Calculated properties

[DFT (r2SCAN)] Si4CSn3 [Pmm2, No. 25], +2% biaxial strain parallel to (001): lattice parameter a = 4.011 Å, b lattice parameter = 8.150 Å, lattice parameter c = 5.493 Å, density = 4.443 g/cm^3, mean nearest-neighbor separation = 2.273 Å, shortest center-to-vertex distance in the Si coordination polyhedron = 1.924 Å
[hybrid DFT (HSE06)] MoTlOCl4 [C2], +3% uniaxial strain along [001]: net magnetization = 0.14 μB/atom
[OFR2] Ta2Os [P-3m1, No. 164]: calculated band-gap energy = 0.00 eV
[WC] BaSrZr2O6 [Amm2] (remark: doubtful): hole effective mass mh* harmonically averaged over directions = 1.204 m_0
[DFT (r2SCAN)] GdCr2Ge2 [I4/mmm, No. 139], keeping the NpCr2Ge2 lattice: net magnetization = 1.41 μB/atom
[SG4] C9H5N [P-1, No. 2], under 1 GPa pressure: calculated band-gap energy = 2.80 eV
[hybrid DFT (HSE06)] TiCo2Al5 [P2/m]: cell volume per atom = 13.7 A^3/atom
[DFT (PBEsol)] BiOI, sheet, ε_biax = +0.75% in plane: ionization potential = 6.35 eV
[non-SCC DFTB (tight binding)] α-quartz SiO2: cell volume per atom = 12.3 A^3/atom; vs expt.: volume = 12.56 Å³/atom (diffraction)
[DFT (r2SCAN)] elpasolite Cs2KInF6: incompressibility = 38 GPa
[hybrid DFT (HSE06)] CrS2 [Pa-3]: net magnetization = 0.69 μB/atom
[RS-DDH] Mg2SnTe4 [I-42m, No. 121]: calculated band-gap energy = 1.86 eV
[rev-vdW-DF2] Ti3MoSe8 [P-3m1, No. 164]: density of electronic states g(E) within roughly 0.4 eV on either side of the Fermi level = 0.450 states/eV per atom
[DFT (PBEsol)] ScFeAl2 [Cmcm, No. 63], ↑↓↑↓ spin stacking of (100) planes: density of electronic states g(E) within roughly 0.4 eV on either side of the Fermi level = 0.950 states/eV per atom, maximum local spin moment = 0.000 Bohr magnetons, energy relative to the ferromagnetically initialized state = 2.35 meV per Fe atom
[DFT (PBEsol)] Ba2SrCdTe4 [Imma, No. 74], Imma ordered phase, 46% dissimilar pairs: enthalpy of formation = -1.32 eV atom⁻¹
[DFT (r2SCAN)] TaAl2O4 [Imma, No. 74]: cell volume per atom = 10.2 A^3/atom
[DFT (LDA)] HgCu3S3Te [P3m1, No. 156]: density of electronic states g(E) within roughly 0.2 eV on either side of the Fermi level = 0.576 states/eV per atom
[DFT (r2SCAN)] Hf2CrIr2CuGa2 [P-4m2, No. 115] (remark: doubtful: it includes the strain energy of another functional's geometry): enthalpy of formation = -0.60 eV atom⁻¹
[hybrid DFT (HSE06)] Y4Zn2Al [R-3m]: calculated band-gap energy = 0.00 eV
[RS-DDH] C4H3N3 [Pc], at 3 GPa: calculated smallest direct gap = 6.775 eV
[DFT (PBEsol)] ScAgV2O7 [C2, No. 5], -2.4% [100] uniaxial strain: cell volume per atom = 13.5 A^3/atom
[hybrid DFT (HSE06)] CdVF6 [Fm-3m, No. 225], ↑↓↑↓ spin stacking of (111) planes: maximum local spin moment = 0.956 Bohr magnetons
[DFT (PBEsol)] CuInSbTe4 [Imma] (remark: without LO-TO splitting): highest optical phonon frequency at Γ = 178 1/cm
[DFT (PBEsol)] MgHg2Zn3Te6 [P3m1, No. 156], -2.4% biaxial strain parallel to (10-10): cell volume per atom = 30.2 A^3/atom
[DFT (PBEsol)] TiPdSi [P63mc]: wavenumber of the lowest-lying optical phonon at the Brillouin zone centre (negative if imaginary) = 119.9 1/cm
[rVV10] CSe2 [P42/mnm, No. 136], p = 3 GPa, P41212 before relaxation: cell volume per atom = 24.4 A^3/atom
[DFT (PBEsol)] K2PtBr6 [P4/mnc, No. 128], +1.5% biaxial strain parallel to (001) (remark: doubtful): CBM effective mass = 0.61 m_0
[DFT (r2SCAN)] Mn3Fe2Co2 [R3m, No. 160], -0.5% biaxial strain parallel to (0001): cell volume per atom = 10.1 A^3/atom
[DFT (r2SCAN)] MnAu6Ag2 [C2/m, No. 12], +1.2% biaxial strain parallel to (100): cell volume per atom = 17.4 A^3/atom
[SOGGA] WRu2Co [Pmm2, No. 25]: density of electronic states g(E) within roughly 0.2 eV on either side of the Fermi level = 0.813 states/eV per atom
[hybrid DFT (HSE06)] Ga4N2PAs [P3m1, No. 156], P3m1 ordered phase, 40% dissimilar pairs: density of electronic states g(E) within roughly 0.4 eV on either side of the Fermi level = 0.046 states/eV per atom
[r2SCAN+D3(BJ)] CO2 [Pnma, No. 62], under 2 GPa pressure: wavenumber of the lowest-lying optical phonon at the Brillouin zone centre (negative if imaginary) = 58.21 1/cm